Computed values

Ag6SbPS6 in R3, No. 146 was studied in r2SCAN, where its theoretical electronic band gap equals 1.26 eV. Hf3CoBi in P2_1/m, No. 11 was studied in PET-OMat-S (machine-learned potential), where its bulk modulus B equals 74 GPa. Within OFR2, HfTaCN in P3m1, No. 156 is found to have a density of electronic states g(E) within roughly 0.2 eV on either side of the Fermi level of 0.458 states/eV per atom. Within HSE06, PbBiTe3 in P2_1/m, No. 11 is found to have a density of electronic states g(E) within roughly 0.2 eV on either side of the Fermi level of 0.321 states/eV per atom. Pb2BiNbO6 in C2/m, No. 12 was studied in WC, where its theoretical smallest direct gap equals 1.778 eV. Within QSGW, GaBN2 in P3m1, No. 156 (-1% biaxial strain in the (0001) plane) is found to have a theoretical electronic band gap of 5.45 eV. Cs4Cu2PBi in Amm2, No. 38 was studied in DD-RSH-CAM, where its theoretical smallest direct gap equals 1.757 eV and its median optical excitation energy equals 4.041 eV. Within PBEsol, In3Al2PSb4 in Cm (remark: doubtful: the gap is so narrow that the bands may be inverted) is found to have a CBM effective mass of 0.03 m_0. LaYSc2O6 in P4/mmm, No. 123 was studied in vdW-DF-cx, where its theoretical electronic band gap equals 2.58 eV. Within r2SCAN, Ca2ScAuS6 in Fm-3m, No. 225 (on the lattice of Ba2ScAuS6) is found to have a mean nearest-neighbour distance of 2.637 Å and a mean Ca-site bond distance (CN = 12) of 3.485 Å. Within HSE06, Co4Pt5Cd in P4/mmm (remark: doubtful: it includes the strain energy of another functional's geometry) is found to have a formation energy from the elements of -0.41 eV per atom. Within WC, CaPdP in P63/mmc (+2% biaxial strain in the (10-10) plane, other dimensions held) is found to have a density of electronic states g(E) within roughly 0.2 eV on either side of the Fermi level of 0.620 states/eV per atom. Within GFN1-xTB (tight binding), niobium(IV) selenide in Pa-3, No. 205 is found to have a mean atomic volume of 19.4 Å³ per atom. Experimentally, NbSe2 (P-6m2) has a volume of 21.56 Å³/atom (diffraction). Within PBEsol, Ba2CoAuN in P4/mmm, No. 123 (-1% biaxial strain in the (001) plane) is found to have a mean atomic volume of 22.1 Å³ per atom. Within PBEsol, tungstia in P-42_1m, No. 113 is found to have a cell parameter a of 7.575 Å, a c lattice constant of 3.880 Å, a density of 6.918 g/cc and a mean nearest-neighbour distance of 1.788 Å. Experiment gives WO3 (P21/c) a density of 7.16 g/cm³. Li2MoTe4 in I-42m, No. 121 was studied in rev-vdW-DF2, where its C44 equals 4.58 GPa and its Poisson's ratio (Voigt–Reuss–Hill average) equals 0.311. davemaoite (monocalcium silicate) in Pm-3m, No. 221 (at 9 GPa) was studied in HSE06, where its cell parameter a equals 3.529 Å, its density equals 4.388 g/cc, its mean nearest-neighbour distance equals 1.911 Å, its shortest O–X distance (X in the first shell) equals 1.765 Å, its longest O–X distance (X = first-shell neighbor) equals 1.765 Å and its volume strain εV equals -3.373 %. Measurements on CaSiO3 (cubic perovskite, Pm-3m) find a density of 4.258 g/cm³ (zero-pressure value from Birch-Murnaghan fit to high-pressure data, diamond-anvil X-ray diffraction). La3CuZrS7 in P6_3, No. 173 was studied in r2SCAN, where its Debye temperature derived from elastic moduli equals 221.6 K. CuZn2Ge in P6_3/mmc, No. 194 was studied in rMS-RPBEl, where its density of electronic states g(E) within roughly 0.2 eV on either side of the Fermi level equals 0.330 states/eV per atom. Within SCAN+rVV10, Mg8SSe7 in P3m1, No. 156 is found to have a CBM effective mass of 0.22 m_0. MgTiF6 in Fm-3m was studied in MACE-MPA-0 (machine-learned potential) (remark: without LO-TO splitting), where its highest phonon wavenumber at q = 0 (without LO–TO splitting) equals 652 cm⁻¹. Within MGGAC, lutetium sesquisulfide in R-3m, No. 166 is found to have a theoretical smallest direct gap of 3.234 eV. Within r2SCAN, AlCo3Ag in R3m is found to have a density of electronic states g(E) within roughly 0.2 eV on either side of the Fermi level of 0.554 states/eV per atom, a spin polarization near the Fermi level of -48.64 % and a largest local magnetic moment (spin contribution) of 1.956 Bohr magnetons. Within rSCAN, a sheet of In2TeSe (remark: doubtful) is found to have an electron affinity of 4.48 eV.